Computed values

compound & symmetry & case & functional & remark & result & lab value \\
\hline
Ti$_{6}$IrPt & Pm$\bar{3}$, cubic & - & v2-sregTM & - & electronic density of states near the Fermi level (within about 0.2 eV) 1.305 states/eV per atom & - \\
Pu$_{2}$Pt$_{2}$Ga & P4/mbm, tetragonal & - & DFT-r2SCAN & not the ground state & electronic density of states near the Fermi level (within about 0.2 eV) 1.185 states/eV per atom; electron spin polarization in an energy window around E$_{F}$ 48.54 %; largest on-site spin moment 4.706 μ_B & - \\
MnCoGe & P6$_{3}$/mmc, hexagonal & - & SOGGA & - & electronic density of states near the Fermi level (within about 0.2 eV) 0.793 states/eV per atom; electron spin polarization in an energy window around E$_{F}$ -11.09 %; largest on-site spin moment 2.497 μ_B & ordered moment = 2.4 μB (hexagonal Ni2In-type, for Mn, NMR) \\
ZrTaRu$_{2}$ & P4/mmm, tetragonal & - & DFT-PBEsol & - & electronic density of states near the Fermi level (within about 0.2 eV) 0.823 states/eV per atom; mean Fermi speed 3.400 10⁵ m/s & - \\
USn$_{2}$ & Cmmm, orthorhombic & - & DFT-r2SCAN & - & electronic density of states near the Fermi level (within about 0.2 eV) 1.269 states/eV per atom; electron spin polarization in an energy window around E$_{F}$ 55.69 %; largest on-site spin moment 2.417 μ_B & ordered moment = 1.56 μB (for U, 1.5 K, neutron powder diffraction) \\
MoSnSSe$_{3}$ & Cm, monoclinic & - & rev-vdW-DF2 & - & electronic density of states near the Fermi level (within about 0.2 eV) 0.454 states/eV per atom & - \\
Co$_{5}$Ni$_{3}$Ru$_{2}$ & Amm2, orthorhombic & - & DFT-r2SCAN & - & electronic density of states near the Fermi level (within about 0.2 eV) 1.005 states/eV per atom; electron spin polarization in an energy window around E$_{F}$ -34.30 %; largest on-site spin moment 1.920 μ_B & - \\
MnIr$_{2}$Ga & Fm$\bar{3}$m, cubic & - & DFT-r2SCAN & - & electronic density of states near the Fermi level (within about 0.2 eV) 0.581 states/eV per atom; mean Fermi speed 3.489 10⁵ m/s; electron spin polarization in an energy window around E$_{F}$ 85.95 %; polycrystalline shear modulus in the Voigt-Reuss-Hill approximation 103.0 GPa; aggregate Young's modulus Y (VRH) 270.1 GPa; second-order elastic constant C$_{11}$ 326.7 GPa & - \\
AuAl & P213 & - & DFT-r2SCAN & - & electronic density of states near the Fermi level (within about 0.2 eV) 0.170 states/eV per atom & - \\
Sn$_{3}$Ge$_{2}$Si$_{3}$ & P3m1, trigonal & 3 GPa & MGGAC & - & electronic density of states near the Fermi level (within about 0.2 eV) 0.129 states/eV per atom & - \\
Mo$_{2}$TaNbAs$_{6}$ & Cm, monoclinic & - & DFT-HSE06 & - & electronic density of states near the Fermi level (within about 0.2 eV) 0.330 states/eV per atom & - \\
RuIrAg$_{3}$Al$_{5}$ & Cm, monoclinic & - & BEEF-vdW & - & electronic density of states near the Fermi level (within about 0.2 eV) 0.321 states/eV per atom & - \\